{"compound": "Hg3S2Se", "space_group": "C2/c", "method": "HSE06 hybrid DFT", "calculated E_g^dir [eV]": 2.363}
{"compound": "alpha-molybdenum(IV) telluride", "system": "-1% axial strain in the [0001] direction", "method": "DD-r2SCANH", "calculated E_g^dir [eV]": 1.321, "expt.": "unstrained MoTe2 (P63/mmc): smallest direct gap 1.06 eV (spectroscopic ellipsometry)"}
{"compound": "NaAgCdGeSe4", "space_group": "I-4", "system": "+1% uniaxial strain along [100], other dimensions held", "method": "DFT (PBEsol)", "calculated E_g^dir [eV]": 0.715}
{"compound": "chalcopyrite copper thiogallate", "method": "HSE06 hybrid DFT", "calculated E_g^dir [eV]": 2.147, "expt.": "band gap 2.43 eV"}
{"compound": "ScAlN2", "space_group": "R3m", "system": "+1% axial strain in the [0001] direction", "method": "HSE06 hybrid DFT", "calculated E_g^dir [eV]": 4.447}
{"compound": "LiZrIrSi", "space_group": "F-43m", "method": "MS2", "calculated E_g^dir [eV]": 2.142}
{"compound": "Pb3Hf2SnO9", "space_group": "P3m1", "system": "constrained to the Pb3Hf2TiO9 lattice", "method": "M08-HX", "calculated E_g^dir [eV]": 6.911}
{"compound": "ScZrTaO6", "space_group": "P42nm", "method": "HSE06 hybrid DFT", "calculated E_g^dir [eV]": 5.118}
{"compound": "HgGeS", "space_group": "P3m1", "system": "+2.4% biaxial strain in the (0001) plane, other dimensions held", "method": "HSE06 hybrid DFT", "calculated E_g^dir [eV]": 1.916}
{"compound": "LiCuS", "space_group": "P63/mmc", "method": "HSE06 hybrid DFT", "calculated E_g^dir [eV]": 2.154}
{"compound": "TlLiCd3O4", "space_group": "Cm", "method": "DD-r2SCANH+SOC", "calculated E_g^dir [eV]": 2.618}
{"compound": "CuAu-ordered GaAlAs2", "space_group": "P-4m2", "method": "DFT (PBEsol)", "calculated E_g^dir [eV]": 0.995}
{"compound": "LaBi2O4Br", "space_group": "P4/mmm", "system": "+0.8% axial strain in the [100] direction", "method": "HSE06 hybrid DFT", "calculated E_g^dir [eV]": 2.847}
{"compound": "HgIn4As4S", "space_group": "R3m", "method": "HISS", "calculated E_g^dir [eV]": 0.717}
{"compound": "Bi4Te4SeS", "space_group": "P2/m", "method": "r2SCAN meta-GGA", "calculated E_g^dir [eV]": 0.579}
{"compound": "Ga2AlN3", "space_group": "P3m1", "system": "at 20 GPa", "method": "QSGW", "calculated E_g^dir [eV]": 5.226, "expt.": "Ga2AlN3 (alloy, P63mc): band gap 4.09 eV (film, photoluminescence peak)"}
{"compound": "SiSSe", "space_group": "C2/m", "method": "LDA+SOC", "calculated E_g^dir [eV]": 2.576}
{"compound": "TlGaSSe", "space_group": "R3m", "method": "HSE06+D3(BJ)", "calculated E_g^dir [eV]": 0.768}
{"compound": "Tl2SnZn2Te4", "space_group": "C2/m", "method": "r2SCAN+SOC", "calculated E_g^dir [eV]": 0.858}
{"compound": "SiO2", "space_group": "P21/c", "system": "+1.5% biaxial strain in the (100) plane, other dimensions held", "method": "DD-r2SCANH", "calculated E_g^dir [eV]": 10.50, "expt.": "unstrained SiO2 (P42/mnm): optical gap 8.75 eV (single crystal, 290 K, optical absorption threshold)"}
{"compound": "CuGa2AsSe2", "space_group": "I-4m2", "system": "constrained to the CuGa2AsTe2 lattice", "method": "HSE06 hybrid DFT", "calculated E_g^dir [eV]": 0.318}
{"compound": "TiSi3C4", "space_group": "P3m1", "system": "at 7.5 GPa", "method": "mBEEF", "calculated E_g^dir [eV]": 1.705}
{"compound": "Ga2SSe2", "space_group": "Cm", "method": "HSE06 hybrid DFT", "calculated E_g^dir [eV]": 1.757}
{"compound": "MgCdZnSe3", "space_group": "R3m", "system": "constrained to the MgCdZnS3 lattice", "method": "GW (G0W0@r2SCAN)", "calculated E_g^dir [eV]": 2.856}
{"compound": "SrB2PtO6", "space_group": "R-3", "system": "under 6 GPa pressure", "method": "GLLB-SC", "calculated E_g^dir [eV]": 3.976}
{"compound": "CaN2Cl2", "space_group": "C2/m", "method": "evGW@r2SCAN", "calculated E_g^dir [eV]": 11.19}
{"compound": "TiPtSi", "space_group": "F-43m", "system": "under 4 GPa pressure", "method": "HSE06 hybrid DFT", "calculated E_g^dir [eV]": 2.687}
{"compound": "M'-LuTaO4", "space_group": "P2/c", "method": "HSE06 hybrid DFT", "calculated E_g^dir [eV]": 6.027}
{"compound": "KNa2CaH5", "space_group": "Immm", "method": "HSE06 hybrid DFT", "calculated E_g^dir [eV]": 4.245}
{"compound": "PbCd5Se6", "space_group": "C2/m", "method": "HSE03", "calculated E_g^dir [eV]": 1.284}
{"compound": "MgSc2SiO6", "space_group": "I4/m", "method": "HSE06 hybrid DFT", "calculated E_g^dir [eV]": 4.610}
{"compound": "Mg2CdZn2Se5", "space_group": "I-4m2", "system": "constrained to the Mg2CdZn2S5 lattice", "method": "HSE06 hybrid DFT", "calculated E_g^dir [eV]": 3.123}